At the DFT (PBE) level, Li4AlGa3O8 in C2 shows a mass per unit volume of 3.573 g cm⁻³, a mean NN distance of 1.858 Å, a length of lattice vector a of 7.563 Å, a cell parameter along the b axis of 7.523 Å, a length of lattice vector c of 6.402 Å and a conventional unit cell angle β of 90.18 degrees.
At the r2SCAN meta-GGA level, CaCu5 in P6/mmm shows an average DOS within approximately ±0.4 eV of the Fermi level of 0.388 states/eV per atom.
At the PBE0@PBE level, GeSi2N4 in P21/m shows a calculated band-gap energy of 5.94 eV.
At the HSE06@PBE level, a sheet of AgBiCl4 shows an ionisation energy of 7.38 eV.
At the DFT (PBEsol) level, the CoMnN2 (11-20) surface in R3m (4.5 Å thick film) (remark: doubtful) shows a surface energy σ of 1.69 J/m².
At the DFT (PBE) level, oxygen replacing nitrogen (O_N) (next to 3 In and 3 Sc) in YScIn2N4 in R-3m (substitution level 1/16) shows a length of lattice vector a of 3.361 Å, a length of lattice vector c of 32.18 Å, an average distance from the dopant site to its 6 nearest neighbors of 2.393 Å and a ΔV/V (per-atom volumes) of 0.429 %.
According to DFT (PBEsol), B4N3P in Cm has a shortest nearest-neighbor distance of 1.455 Å.
At the rev-vdW-DF2 level, a sheet of ZrSSe in P3m1 (2 layers) shows a mean NN distance of 2.608 Å, a vertical height h between the lowest and highest atoms of 9.062 Å and a mean interlayer spacing ⟨d⟩ of 6.021 Å.
According to HSE06 hybrid DFT, orthorhombic tridymite (SiO2) in C222_1 has a calculated band-gap energy of 7.31 eV. As measured, SiO2 (quartz, P3121) has a band gap of 9.0 eV (approximate).
According to DFT (PBE), Cd substituting for Ga (next to 1 As and 3 Sb) in CuPt-ordered Ga2AsSb in R3m (1 in 14) has a length of lattice vector a of 4.229 Å, a length of lattice vector c of 21.03 Å, an average distance from the dopant site to its 4 nearest neighbors of 2.714 Å and a ΔV/V (per-atom volumes) of 1.046 %.
According to DFT-LDA, indium replacing silicon (In_Si) (site 2 of 3) in wollastonite (CaSiO3) in P-1 (substitution level 1/6) has a cell spin magnetic moment of 1 μ_B and a maximum local spin moment of 0.150 μ_B.
At the DFT (PBEsol) level, the Au (110) surface in Im-3m (9.2 Å thick film) shows a surface energy σ of 1.02 J/m². Experiment gives Au (fcc, Fm-3m) a mean surface energy of 1.4 J/m² (solid surface tension).
According to DFT-LDA, germanium replacing silicon (Ge_Si) (next to 4 Al, 2 In and 3 Mg) in MgInAl2Si2 in Pmn2_1 (substitution level 1/8) has an average DOS within approximately ±0.4 eV of the Fermi level of 0.340 states/eV per atom.
According to PBEsol+D3(BJ), the zinc blende GaN (110) surface (7.9 Å thick film) (remark: doubtful: it includes the strain energy of another functional's geometry) has a surface energy σ of 2.49 J/m².
According to DFT (PBE), zinc-blende ZnS in F-43m has a length of lattice vector a of 5.445 Å, a mass per unit volume of 4.009 g cm⁻³, a mean NN distance of 2.358 Å and a shortest nearest-neighbor distance of 2.358 Å. Experiment gives it a = 5.345 Å (diffraction) and a density of 4.09 g/cm³ (α, cubic, 293 K).
At the r²SCAN+D3(BJ) level, NbW2MoS8 in P-6m2 shows an E_f of -1.06 eV per atom.
According to DFT-LDA, a neutral native platinum interstitial (Pt_i) in PtGe2 in Pnnm (24 atoms per supercell) has an average DOS within approximately ±0.4 eV of the Fermi level of 0.312 states/eV per atom.
According to r2SCAN meta-GGA, a neutral vacant magnesium site (Va_Mg) in MgAl2TiO6 in P-3m1 (40 atoms per supercell) has an avg. 1NN radial relaxation around the defect (+ outward, − inward) of 0.164 Å and a maximum change in position of a host atom of 0.166 Å.
At the DFT-LDA level, a neutral vacant tin site (Va_Sn) in A15 Ta3Sn (32 atoms per supercell) shows an avg. 1NN radial relaxation around the defect (+ outward, − inward) of -0.078 Å and a maximum change in position of a host atom of 0.087 Å.
According to SCAN, a neutral vacant nitrogen site (Va_N) (next to 3 Hf and 2 Mo) in HfMoN2 in P-6m2 (32 atoms per supercell) has an average DOS within approximately ±0.4 eV of the Fermi level of 0.429 states/eV per atom.
At the r2SCAN meta-GGA level, the (11-20) surface of PdInSn in P3m1 (5.1 Å film) shows an electron work function of 4.30 eV.
According to MACE-MPA-0 (machine-learned potential), inverse Heusler Cr2CoAl has a Voigt–Reuss–Hill shear modulus of 82.61 GPa, an E_Hill of 207.7 GPa, a C11 of 226.9 GPa, a C12 of 99.96 GPa, a C44 of 98.58 GPa and a Poisson's ratio ν_H in the Hill approximation of 0.257.
According to PBEsol+D3(BJ), the ordered CuIn0.5Al1.5 (110) surface in Fmm2 (4.3 Å thick film) has an electron work function of 4.50 eV.
At the DFT (PBEsol) level, the TaInS2 (11-20) surface in P-6m2 (8.3 Å thick film) shows a calculated band-gap energy of 0.00 eV.